compound, space group, system, expt., theory, remark, result
L12 PtPd3, Pm-3m, (001) plane strained biaxially by -3%, -, r²SCAN, -, lowest optical phonon at the zone centre (negative if imaginary) 123.7 cm⁻¹
tetragonal Pt2SSe, P-4m2, uniaxial strain ε = -1% along [110], -, r²SCAN, -, lowest optical phonon at the zone centre (negative if imaginary) 98.56 cm⁻¹
15R-SiC, -, at 5 GPa, "SiC (15-layer polytype, R3m): size of the birefringence 0.0474 (doped, at 584 nm, interference fringes in a prism); SiC (15R, R3m) at ambient pressure: electronic permittivity 6.52 (in the basal plane, 300 K), refractive index 2.65 (in the basal plane)", r²SCAN, -, lowest optical phonon at the zone centre (negative if imaginary) 170.9 cm⁻¹; mean electronic relative permittivity 6.561; long-wavelength refractive index (mean over directions) 2.561; birefringence (extraordinary less ordinary index) 0.044
trigonal SrMn2Bi2, P-3m1, -, -, HISS, not the ground state, lowest optical phonon at the zone centre (negative if imaginary) 50.23 cm⁻¹